Simulation summary

[PBEsol] Ga2NAs (P3m1), -2.4% biaxial strain in the (0001) plane: density of states within about 0.2 eV of the Fermi level = 0.160 states/eV per atom, mean Fermi velocity = 4.111 10⁵ m/s, energy relative to the unstrained cell = 12.57 meV/atom, mean in-plane stress, positive in tension = -5.107 GPa
[PBEsol] VSnSe3S, freestanding sheet, -1.6% in-plane biaxial strain: density of states within about 0.2 eV of the Fermi level = 0.401 states/eV per atom, spin polarisation near the Fermi level = 34.84 %, largest spin moment on one atom = 0.531 μB, energy relative to the unstrained cell = 4.522 meV/atom, mean in-plane stress, positive in tension = -1.212 N/m
[PBE] HfTiVN3 (P3m1) (remark: doubtful): density of states within about 0.2 eV of the Fermi level = 0.508 states/eV per atom
[WC] Mn2AuZn (P4/mmm), +2.25% axial strain along [110] at fixed cross-section (remark: not the ground state): density of states within about 0.2 eV of the Fermi level = 0.559 states/eV per atom, mean Fermi velocity = 4.837 10⁵ m/s, spin polarisation near the Fermi level = -41.56 %, largest spin moment on one atom = 3.800 μB
[r2SCAN] B2 RuAl (Pm-3m): density of states within about 0.2 eV of the Fermi level = 0.757 states/eV per atom, mean Fermi velocity = 5.815 10⁵ m/s, shear modulus (Hill average) = 118.6 GPa, Young's modulus (Hill average) = 302.4 GPa, elastic constant C11 = 351.8 GPa, elastic constant C12 = 160.1 GPa; vs lab value: shear modulus = 106 GPa (polycrystal, experimental column of Table 8), Young's modulus = 271 GPa (polycrystal, experimental column of Table 8)
[SCAN] Pd4GeTi (P-6m2), 9 GPa: density of states within about 0.2 eV of the Fermi level = 0.648 states/eV per atom
[r2SCAN+rVV10] AgInSn (Cm) (remark: doubtful): density of states within about 0.2 eV of the Fermi level = 0.327 states/eV per atom
[PBEsol] Co2TiAg (Pmm2): density of states within about 0.2 eV of the Fermi level = 0.938 states/eV per atom, mean Fermi velocity = 2.314 10⁵ m/s, spin polarisation near the Fermi level = -22.99 %, largest spin moment on one atom = 0.968 μB, Drude plasma energy (mean over directions) = 3.541 eV, resistivity times mean free path, ρλ (mean over directions) = 11.06 10⁻¹⁶ Ω m²
[WC] VWO5 (I4mm), same cell size and shape as HfWO5: density of states within about 0.2 eV of the Fermi level = 0.342 states/eV per atom, spin polarisation near the Fermi level = 82.56 %, largest spin moment on one atom = 0.898 μB
[LAK] Cr2Fe2C (P4/mmm) (remark: doubtful: the average over energy may be far from the value at the Fermi level itself, and can even change the other way): density of states within about 0.2 eV of the Fermi level = 0.805 states/eV per atom
[rev-vdW-DF2] K4PBr (R-3m) (remark: doubtful): density of states within about 0.2 eV of the Fermi level = 0.148 states/eV per atom
[PBEsol] Au4NiIn2Sn (Pmm2) (remark: doubtful): density of states within about 0.2 eV of the Fermi level = 0.444 states/eV per atom